{"compound": "tetragonal ordered HgSe0.2Te0.8", "space_group": "I-4", "method": "r2SCAN", "cell parameter a [angstrom]": 10.26, "cell parameter along the c axis [angstrom]": 6.504}
{"compound": "half-Heusler LuPtSb", "space_group": "F-43m", "method": "r2SCAN", "cell parameter a [angstrom]": 6.492, "experimental value": "a = 6.468 Å (powder XRD)"}
{"compound": "tetragonal Ti2NiPd5", "space_group": "I4/mmm", "method": "MACE-MPA-0 (machine-learned potential)", "enthalpy of formation [eV per atom]": -0.58}
{"compound": "trigonal Co5Ni2Ge4", "space_group": "P3m1", "system": "Pt_Co center (next to 7 Co, 6 Ge and 1 Ni), site fraction 1/15", "method": "PBEsol", "near-Fermi-level density of states (DOS, window half-width ≈ 0.4 eV) [states/eV per atom]": 0.883, "spin polarization near the Fermi level [%]": -27.57, "largest on-site spin moment [μB]": 1.116}
{"compound": "tetragonal ordered Ta0.5Nb0.5C", "space_group": "P4/nmm", "system": "Ti_Nb center, site fraction 1/8", "method": "PBEsol", "near-Fermi-level density of states (DOS, window half-width ≈ 0.4 eV) [states/eV per atom]": 0.334}
{"compound": "hexagonal Zr6CuTe2(10-10) surface", "space_group": "P-62m", "system": "13.1 Å slab", "method": "r2SCAN", "⟨d_NN⟩ [angstrom]": 2.819, "slab thickness between the outermost nuclei [angstrom]": 11.35, "shortest interatomic contact [angstrom]": 2.632}
{"compound": "cubic SrCaAgBi", "space_group": "F-43m", "system": "Sn_Bi center, site fraction 1/8", "method": "optPBE-vdW", "computed E_LUMO − E_HOMO [eV]": 0.000}
{"compound": "cubic CaMgGa2(110) surface", "space_group": "Fm-3m", "system": "12.2 Å slab", "method": "HSE06", "remark": "doubtful", "work function φ [eV]": 3.63}
{"compound": "trigonal ordered SnS0.75Se0.5Te0.75", "space_group": "P3m1", "system": "neutral v_Sn center (site 2 of 4), 36-atom simulation cell", "method": "r2SCAN+D3(BJ)", "remark": "doubtful: a reported test of magnetic order or of stability may not show what is said of it", "mean outward displacement of first-shell atoms from the defect site [angstrom]": -0.015, "maximum atomic displacement in the host lattice [angstrom]": 2.046}
{"compound": "orthorhombic Au3In2Bi", "space_group": "Cmcm", "method": "SevenNet-l3i5 (machine-learned potential)", "volume per atom [Å3/atom]": 24.2}
{"compound": "tetragonal BaFeSi3", "space_group": "I4mm", "method": "MACE-MPA-0 (machine-learned potential)", "enthalpy of formation [eV per atom]": -0.25}
{"compound": "tetragonal PtPd5Ag4(110) surface", "space_group": "P4/mmm", "system": "7.9 Å slab", "method": "r2SCAN+SOC", "remark": "doubtful: it includes the strain energy of another functional's geometry", "surface energy [J/m^2]": 1.46}